Computed values

| Compound | Space group | Case | Theory | Remark | Result | experimental value |
|---|---|---|---|---|---|---|
| PdPtF6 | R-3 | transition: Curie | r²SCAN fit to orders, Monte Carlo | - | Curie temperature TC by total-energy mapping 52 K | Curie temperature = 25 K |
| Co2O3 | C2/m | - | r²SCAN | - | calculated minimum vertical gap between the valence and conduction bands 0.45 eV | - |
| Ba3O(CO4) | #140 | - | r²SCAN | - | ρ 6.03 g/cm³; energy relative to competing phases 57 meV/atom; E_coh per atom 5.63 eV/atom | - |
| Mo2N | #162 | - | r²SCAN | - | volume per atom 12.2 Å^3/atom | Mo2N (I41/amd): volume = 11.76 Å³/atom (diffraction) |
| FeSb3 | Im-3 | - | r²SCAN | - | ρ 7.19 g/cm³; energy relative to competing phases 49 meV/atom; E_coh per atom 3.03 eV/atom; DOS at the Fermi level 0.16 per eV per atom | - |
| MgH(BH4) | #169 | - | r²SCAN | - | magnetization M 0.00 μB/atom | - |
| CaBi2Cl2 | R-3m | - | HSE | - | calculated minimum vertical gap between the valence and conduction bands 1.01 eV | - |
| LiIrB | #62 | - | r²SCAN | - | ρ 10.41 g/cm³; energy relative to competing phases 157 meV/atom; E_coh per atom 5.38 eV/atom; DOS at the Fermi level 0.26 per eV per atom | - |
| NaPd8 | #139 | - | r²SCAN | the magnetic order is undecided | largest local moment 0.07 μ_B; μ_0M_s 0.05 T; absolute DOS spin polarization at EF 1 %; lowest energy among non-FM spin configurations, referenced to FM 0.0 meV per magnetic atom | - |
| RbAg5Se3 | #125 | - | r²SCAN | - | ρ 6.93 g/cm³; energy relative to competing phases 7 meV/atom; E_coh per atom 2.91 eV/atom; DOS at the Fermi level 0.05 per eV per atom | - |
| Ba2BiF | #129 | - | r²SCAN | - | ρ 6.19 g/cm³; energy relative to competing phases 14 meV/atom; E_coh per atom 4.12 eV/atom | - |
| Cs9Ni8O17 | #1 | - | r²SCAN | the magnetic order is undecided | magnetization M 0.21 μB/atom | - |
| VRe6B3 | #186 | - | r²SCAN | - | B0 366 GPa | - |
| In3GaBr4 | #6 | - | HSE | - | calculated Eg 1.09 eV | - |
| Cs2MnF3 | #12 | - | r²SCAN+U | - | largest local moment 4.07 μ_B; μ_0M_s 0.00 T; lowest energy among non-FM spin configurations, referenced to FM -114 meV per magnetic atom | - |
| Ni2PtP6 | P21 | - | HSE | - | calculated Eg 0.00 eV | - |
| YMgCuP2 | #156 | - | HSE | - | calculated Eg 0.79 eV | - |
| KCuAlF6 | #113 | - | r²SCAN | - | E_form -3.01 eV/atom | - |
| Cr2ZrO8 | #164 | spin-unpolarized | r²SCAN+rVV10 | - | ρ 3.57 g/cm³; E_coh per atom 5.59 eV/atom | - |
| Sm2O3 | #173 | - | r²SCAN | - | ρ 6.84 g/cm³ | Sm2O3 (phase not stated): density = 7.6 g/cm³ |
| TlS | Immm | - | HSE | - | calculated minimum vertical gap between the valence and conduction bands 1.67 eV | TlS (TlS II, α-NaFeO2 type, R-3m): optical gap = 1.0 eV (298 K, high-pressure phase retained at ambient pressure, uncertainty 0.1 eV, optical absorption) |
| SBr2·H2O | P21 | - | r²SCAN+D4 | - | volume per atom 19.8 Å^3/atom | - |
| CrAsO4 | #109 | - | r²SCAN+rVV10 | - | largest local moment 2.30 μ_B; μ_0M_s 0.00 T; lowest energy among non-FM spin configurations, referenced to FM -21 meV per magnetic atom | - |
| HI | #36 | - | HSE06+D3 | - | calculated Eg 4.16 eV | - |
| GaF3 | #148 | - | r²SCAN+D4 | - | calculated Eg 6.76 eV | GaF3 (R-3c): band gap = 9.8 eV |
| L12 ScAl3 | #221 | - | GGA-PBE | - | magnetization M 0.00 μB/atom | - |
| Eu2Cr5O10 | #2 | - | r²SCAN+U | - | ρ 5.71 g/cm³; energy relative to competing phases 7 meV/atom; DOS at the Fermi level 0.64 per eV per atom | - |
| Ca3Cu2O4Br2 | I4/mmm | - | r²SCAN linear response, mean field | - | molecular-field Néel point from a linear-response calculation 440 K | - |
| MgTeO3 | #186 | - | r²SCAN+rVV10 | - | volume per atom 14.4 Å^3/atom | - |
| MoOsIr | Ama2 | - | r²SCAN | - | magnetization M 0.00 μB/atom | - |
| NaCu2InI6 | R3 | - | r²SCAN+rVV10 | - | magnetization M 0.00 μB/atom | - |
| AgAu3Sn | #11 | spin-unpolarized | r²SCAN | - | volume per atom 18.6 Å^3/atom | - |